Simulation summary

HSE06 predicts that a neutral Ti-on-Zr antisite (site 2 of 2) in a sheet of Zr2TiPdTe8 (36-atom cell) has a vacuum work function of 4.79 eV.
r²SCAN+rVV10 predicts that germanium incorporated on the phosphorus sublattice (Ge_P) (site 5 of 6) in InGa4BP6 (P3m1) (1/24 substitution) (remark: doubtful) has a theoretical largest energy gap near the Fermi level of 0.270 eV.
rVV10 gives UO2Br (Cmcm) a volume of 21.1 Å^3/atom. Experimentally, UO2Br (Cmcm) has a volume of 20.63 Å³/atom (diffraction).
PET-OMAD-S (machine-learned potential) gives the Ir2S3 (010) surface (Pbcn) (thickness t = 6.0 Å) a surface energy per unit area of 1.33 J m-2.
r2SCAN gives Ca2Cu8Al15Pb (C2) a unit-cell edge length a of 10.34 Å, a cell length b of 8.783 Å and a lattice constant c of 10.33 Å.
r2SCAN gives the (110) surface of RuNi4Ga5 (P4/mmm) (4.2 Å film) an average nearest-neighbour interatomic distance of 2.496 Å, a film thickness (nucleus to nucleus) of 2.430 Å and a smallest interatomic separation of 2.467 Å.
r2SCAN gives Sc2CoNiGa10 (P4/mmm) a unit-cell edge length a of 4.122 Å and a lattice constant c of 13.06 Å.
PBEsol gives CsHg2TlTeSe3 (P1) a volume of 35.1 Å^3/atom.
r2SCAN gives the neutral thallium vacancy (V_Tl) in Tl3TaS3Se (R3m) (simulation box of 32 atoms) an average outward movement of the atoms coordinating the defect site of -0.007 Å and a maximum host-atom displacement Δr_max of 0.308 Å.
HSE06 predicts that Mn substituting for Co in Co2Al3 (I4/mmm) (1 in 10) has a mean density of states in a window of roughly ±0.4 eV centred on EF of 0.194 states/eV per atom, a spin polarization near the Fermi level of 23.00 %, a total magnetic moment per cell of 9.721 Bohr magnetons and a max. atomic spin moment ms of 3.517 Bohr magnetons.
PBEsol gives InGa2P2Sb (Cm) a volume of 24.3 Å^3/atom.
HSEsol predicts that the MgScNi (110) surface (P4/mmm) (thickness t = 4.5 Å) has a mean density of states in a window of roughly ±0.2 eV centred on EF of 0.565 states/eV per atom.
HSE03 predicts that the RbBa2TaO5 (100) surface (Immm) (thickness t = 6.1 Å) has a VBM depth below vacuum of 4.09 eV.
HSE06 predicts that Hg2Zn3SeTe4 (R3m) has a theoretical VBM–CBM gap of 0.51 eV.
LDA gives the LaBi2Sb2 (001) surface (Cmcm) (thickness t = 9.5 Å) a vacuum work function of 4.20 eV.
r²SCAN+rVV10 gives Cs2Ge3Te5 (C2/m) a volume of 37.5 Å^3/atom.